NaI<sub>3</sub>O<sub>8</sub> (space group #81) by Meep, on r²SCAN with the gap of HSE06 → wire-grid extinction ratio (ER) at λ = 193 nm 46.4 dB, transmission of the wire grid at 193 nm 27 %
chalcopyrite CdGeP2 (space group I-42d), (110) surface by r²SCAN → specific surface energy 0.7 J m-2
ZnInAsSe (space group #160), (11-20) face by r²SCAN+rVV10 → specific surface energy 0.6 J m-2
PbSb2O6-type CaSb2O6 (space group P-31m) by r²SCAN+rVV10 → maximum directional lattice thermal conductivity at 300 K from the Boltzmann transport equation with r2SCAN 17.35 W/(m K), isotope effect P = κ<sub>pure</sub>/κ<sub>nat</sub> − 1 on the lattice thermal conductivity at 300 K in vdW-corrected r2SCAN 1.2 %
Cs<sub>2</sub>Se (space group #62) by HSE06, with r²SCAN's spin-orbit correction → calculated bandgap of the photodiode absorber 3.00 eV
ZnMnFe<sub>4</sub>O<sub>8</sub> (space group #216) by r²SCAN+U, with HSE06's ε∞ → maximum thickness-extensional electromechanical coupling k_t² 0.1 %, maximum longitudinal piezoelectric voltage coefficient 6.2 mV m/N, largest ratio of the squared effective piezoelectric coefficient e<sub>31</sub>,f to the absolute permittivity 0.1 GPa, maximum thickness-shear mode (TSM) coupling k² 0.1 %
TaRhGe (space group #62) by r²SCAN with spin-orbit coupling → E<sub>inv</sub> (r2SCAN, negative for inverted bands) -1.86 eV
MgFeTi4O10 (space group Amm2) by r²SCAN+U → V/N 12 A^3/atom
TaI<sub>2</sub>Br<sub>2</sub> (space group #71) by HSE06+D3 → calculated direct band gap 1.80 eV, crystallographic density D<sub>x</sub> 6.39 g/cm^3, E<sub>hull</sub> (compound itself excluded from the hull) -27 meV atom⁻¹
HgCrTeO6 (space group C2/c) by HSE → κ-weighted median phonon MFP (HSE06, BTE, 300 K) 21.9 nm, relative weight of the four-phonon channel in the scattering of phonons that carry heat, from HSE06-based Boltzmann transport at 300 K 10.0 %
hexagonal MgB<sub>2</sub>, wavelength: 633, thickness: 10 by GGA-PBEsol → CIE b* 13.5, chroma √(a*² + b*²) 14, fraction of incident solar radiation absorbed by a flat surface 28 %, luminous transmittance in daylight (10 nm film) 51 %, hyperbolic bandwidth 0.00 eV, polarization-dependent reflectance difference (633 nm) 42 points
YNiC (space group P42/mmc) by isotropic Eliashberg theory in r²SCAN → isotropic Migdal–Eliashberg critical temperature 0.0 K
TiSb12O20 (space group I23) by r²SCANh (remark: without LO-TO splitting) → highest Γ-point phonon frequency 733 1/cm
monoclinic SrAl<sub>2</sub>O<sub>4</sub>, temperature: 300 by GGA-PBEsol → maximum directional κ<sub>lat</sub> at T = 300 K from the phonon BTE with PBEsol force constants 2.63 W/(m K), PBEsol-BTE mean phonon thermal conductivity at 300 K neglecting phonon-isotope scattering 2.46 W/(m K), PBEsol-BTE ratio of four-phonon to total scattering for heat-transporting modes at T = 300 K 9.7 %, thermal-conductivity-weighted median phonon mean free path Λ<sub>50</sub> at 300 K (Boltzmann transport, PBEsol) 30.3 nm, phonon thermal conductivity in the a direction at 300 K from the BTE with PBEsol force constants 2.55 W/(m K), BTE-calculated LTC parallel to the b axis at 300 K using the PBEsol functional 2.24 W/(m K)
Cd<sub>4</sub>BeTe<sub>5</sub> (space group #82) by r²SCAN+rVV10 → crystallographic density D<sub>x</sub> 5.74 g/cm^3, E<sub>hull</sub> (compound itself excluded from the hull) 11 meV atom⁻¹, cohesive energy 2.65 eV atom⁻¹
NbV<sub>2</sub>C (space group #63) by G₀W₀@r²SCAN → hot-electron lifetime at 2 eV (G0W0) 8.8 fs, inelastic mean free path of electrons at 2 eV from one-shot GW 2.3 nm, inelastic mean free path of electrons at 5 eV from one-shot GW 0.4 nm, hot-hole lifetime at 2 eV (G0W0) 5.5 fs, G0W0 hole inelastic mean free path at 2 eV 1.2 nm
AlTa<sub>2</sub>O<sub>6</sub> (space group #65) by r²SCAN → ε<sub>∞</sub> 8.35, lowest Γ-point optical vibrational wavenumber 59 1/cm, highest zone-centre vibrational frequency including the LO shift 883 1/cm
chalcopyrite ZnSiAs2 (space group I-42d) by r²SCAN → BTE-calculated LTC along the a axis at 300 K using r2SCAN 22.53 W/(m K), component of the lattice thermal conductivity tensor along b at 300 K (DFT-r2SCAN, BTE) 22.53 W/(m K), r2SCAN BTE lattice thermal conductivity along c at 300 K 20.80 W/(m K), phonon MFP at 50% of cumulative κ<sub>L</sub> at 300 K from the Boltzmann transport equation with r2SCAN 254.9 nm, average LTC at 300 K excluding isotope scattering, from r2SCAN Boltzmann transport calculations 22.83 W/(m K), four-phonon scattering fraction for heat-carrying modes at 300 K from the Boltzmann transport equation with r2SCAN 9.6 %; vs measured: thermal conductivity = 14 W/(m K) (298 K), thermal conductivity = 14 W/(m K) (300 K)
BaZnOSe (space group Cmcm) by r²SCAN → ε<sub>∞</sub> (r2SCAN) 5.18
double perovskite Ba<sub>2</sub>ScNbO<sub>6</sub> by DD-r²SCANH with spin-orbit coupling → calculated bandgap 4.9 eV
Na3TeF (space group Pm-3m) by perturbation theory (r²SCAN) → high-frequency dielectric constant used as input to AMSET 3.7
NaGaP (space group #164) by r²SCAN → total magnetic moment per atom 0.0 μB/atom
LiCaZn (space group #12), (31-1) face by r²SCAN → work function φ 2.9 eV
MoZn<sub>3</sub> (space group #221), (110) face by r²SCAN → work function φ 4.3 eV
Fe<sub>10</sub>Al<sub>6</sub>B (space group #162), (2-1-12) face by r²SCAN → work function φ 4.3 eV
chalcopyrite MgSnAs<sub>2</sub> (space group #122) by a model fitted to full electron-phonon transport (PBEsol, on bands fitted to HSE06's) → maximum n-type power factor (direction-averaged, from a model fitted to full matrix elements) 17 μW/(cm K²)
CaRh (space group #63) by r²SCAN (remark: the magnetic order is undecided) → max. atomic moment 0.28 μB, J<sub>s</sub> 0.06 T, absolute value of the spin polarization at E<sub>F</sub> 6 %, energy of the lowest non-ferromagnetic order relative to the ferromagnetic state -1 meV per magnetic atom
Sr2YNbO6 (space group P21/c) by r²SCAN with the gap of HSE06, with independent particles → largest principal static electronic refractive index n(0) 2.01, single-oscillator energy E<sub>0</sub> 9.0 eV
Cd<sub>2</sub>Ti<sub>3</sub>O<sub>8</sub> (space group #186), (10-10) face by r²SCAN → specific surface energy 1.0 J m-2
Ca<sub>3</sub>CdO<sub>4</sub> (space group #65) by DD-r²SCANH with spin-orbit coupling → offset of the lowest direct gap above the band gap computed with DD-r²SCANH 0.30 eV
CaRh2O4 (space group Pnma) by r²SCAN+rVV10, averaged at 300 K → average effective mass of holes 7.46 m0
KGaSb<sub>4</sub> (space group #62) by AMSET without the carriers' screening of phonons (r²SCAN's bands fitted to HSE06's, with spin-orbit coupling) → n-type Seebeck coefficient S (10¹⁹ cm⁻³, 600 K, AMSET) -257 μV K⁻¹, Fröhlich scattering rate for electrons in the pristine material at 600 K 28.0 per ps, relative contribution of polar optical phonons to electron scattering in the pure crystal at 600 K 80 %